Computed values

Formula	Symmetry	Case	Functional	Remark	Result	experiment
Ba2As	I4/mmm	Sn on the As site, 1 of 10 replaced	r2SCAN meta-GGA	-	unit-cell parameter a 5.077 Å; lattice constant c 18.08 Å; average distance from the dopant site to its 9 nearest neighbors 3.614 Å; volume change per atom 2.229 %	-
NaRuBi2O6	R3	Se on the O site (3-fold site), 1 of 18 replaced	r2SCAN meta-GGA	-	density of states within about 0.4 eV of the Fermi energy 0.463 states/eV per atom	-
K2CuNbSe4(0 1 0)	Fddd	6.7-Å-thick slab	PET-OMAD-S+D3(BJ) (machine-learned potential)	-	surface energy per unit area 0.44 J m⁻²	-
MgPd3P(0 1 0)	P2_1/m	3.9-Å-thick slab	SOGGA	doubtful: it includes the strain energy of another functional's geometry	surface energy per unit area 1.20 J m⁻²	-
LaScPt2Ge2	P-3m1	(10-10) surface, 3.8 Å film	r2SCAN meta-GGA	doubtful: it includes the strain energy of another functional's geometry	surface energy per unit area 1.68 J m⁻²	-
Cd8S6TeSe	Pm	-	PBE0	-	theoretical electronic band gap 1.68 eV	-
CaCoSi	P4/nmm	(100) surface, 17.4 Å film	r2SCAN meta-GGA	-	mean nearest-neighbour distance 2.454 Å; slab thickness d between the centres of the outermost atoms 16.11 Å; shortest interatomic distance d_min 2.176 Å	-
spinel MgV2O4	-	-	optB88-vdW	not the ground state	density of states within about 0.4 eV of the Fermi energy 0.607 states/eV per atom; spin polarization near the Fermi level 85.13 %; largest on-site spin moment 1.802 μB	ordered moment = 0.47 μB (for V, the component along c, at a low temperature, by neutron diffraction, on a single crystal)
Mg8In3(1 0 0)	C2/m	4.8-Å-thick slab	r2SCAN meta-GGA	-	mean nearest-neighbour distance 2.990 Å; slab thickness d between the centres of the outermost atoms 3.384 Å; shortest interatomic distance d_min 2.881 Å	-
Zn6S2SeTe3	Cm	-	PET-OMat-S (machine-learned potential)	-	atomic volume 25.2 Å³ per atom	-
Ti7Rh	Immm	-	HSE06 hybrid DFT	-	theoretical electronic band gap 0.00 eV	-
Cd2Zn3SSe4	C2	-	DFT (PBEsol)	-	bulk elastic modulus 62 GPa	-
MgIn8	I4/mmm	Sn on the Mg site, 1 of 4 replaced	r2SCAN meta-GGA	doubtful	substitution energy 0.28 eV	-
Co3Ag	P-6m2	Mg on the Ag site, 1 of 9 replaced	r2SCAN+rVV10	-	spin polarization near the Fermi level -68.31 %	-
BaAgBiS3(1 0 0)	P2_1/m	8.2-Å-thick slab	r2SCAN meta-GGA	-	surface energy per unit area 0.48 J m⁻²	-
Pd8Ag	-	film with its surfaces parallel to the (100) planes, around 8 Å thick, {110} surface in the parent cubic setting, substitutional Au on the outermost Pd sites	DFT (PBEsol)	-	work function Φ 5.23 eV	-
La3Se2S	P-3m1	neutral Se self-interstitial, 24 atoms per supercell	r2SCAN+rVV10	-	density of states within about 0.4 eV of the Fermi energy 0.487 states/eV per atom	-
Sr4IrPd	C2/c	(001) surface, 9.6 Å film	PET-MAD-S 1.6 (machine-learned potential)	-	surface energy per unit area 0.49 J m⁻²	-
Hf3Rh2PdGaAl2	Amm2	(010) surface, 6.2 Å film	r2SCAN meta-GGA	-	mean nearest-neighbour distance 2.634 Å; slab thickness d between the centres of the outermost atoms 4.621 Å; shortest interatomic distance d_min 2.590 Å	-
CaRh2GaSi	I4mm	As on the Si site, 1 of 5 replaced	PET-OMAD-S (machine-learned potential)	-	substitution energy 0.31 eV	-
Ba4IrS6	R-3c	-	DFT (PBEsol)	-	reflectance (589 nm) 26.36 %; real part of the complex refractive index at 589 nm 3.059; optical extinction coefficient at a wavelength of 589 nm 0.375; real part of the complex refractive index at 193 nm 1.914; optical extinction coefficient at a wavelength of 193 nm 1.609	-
Ag6InSn	P-6m2	-	mBEEF	doubtful	density of states within about 0.4 eV of the Fermi energy 0.252 states/eV per atom	-
InAl2P3	Cc	-	HSE06 hybrid DFT	-	bulk elastic modulus 83 GPa	-
Ag3Cu	P4/nmm	-	DFT (PBEsol)	-	bulk elastic modulus 128 GPa	-
Cd2HgZn2Se5	R3m	-	MACE-MPA-0 (machine-learned potential)	-	lowest Γ-point phonon frequency excluding acoustic modes (imaginary reported as negative) 20.63 cm^-1	-
Ga3AlN3As	Cm	-	DFT-LDA	-	density of states within about 0.4 eV of the Fermi energy 0.045 states/eV per atom	-
Ta3NbMn2Ru6	I4mm	-	MACE-MPA-0 (machine-learned potential)	-	Voigt–Reuss–Hill shear modulus 76.26 GPa; aggregate Young's modulus Y (VRH) 204.4 GPa; highest Γ-point phonon frequency of the simulation cell 244.0 cm^-1; ΔH_mix relative to Ta2MnRu3 (P4/mmm) and Nb2MnRu3 (P4/mmm) -0.462 meV per atom; νH 0.340; longitudinal wave velocity of the polycrystalline aggregate 5.077 km/s	-
Ag2InBS4	I-4	(100) surface, 5.5 Å film	r2SCAN+D4	-	theoretical electronic band gap 1.29 eV	-
Sr2WAgO6	C2/m	neutral O monovacancy (next to 1 W), 30 atoms per supercell	r2SCAN meta-GGA	-	average outward breathing displacement of the defect's nearest neighbours 0.146 Å; largest host-atom relaxation distance 0.559 Å	-
YVO3	Pnma	Cl on the O site (5-fold site), 1 of 24 replaced	r2SCAN meta-GGA	-	theoretical maximum gap around the Fermi energy 0.352 eV; theoretical occupied-unoccupied gap 0.000 eV	undoped YVO3 (orthorhombic perovskite, G-type spin and C-type orbital order, Pnma): band gap = 1.5 eV (single crystal, 10 K, reflectivity with Kramers-Kronig analysis)
Mo3VSe5Te3	Pm	-	r2SCAN+D3(BJ)	-	density of states within about 0.4 eV of the Fermi energy 0.404 states/eV per atom	-
Ca2ZnGa7	P-4m2	-	r2SCAN meta-GGA	-	density of states within about 0.4 eV of the Fermi energy 0.213 states/eV per atom	-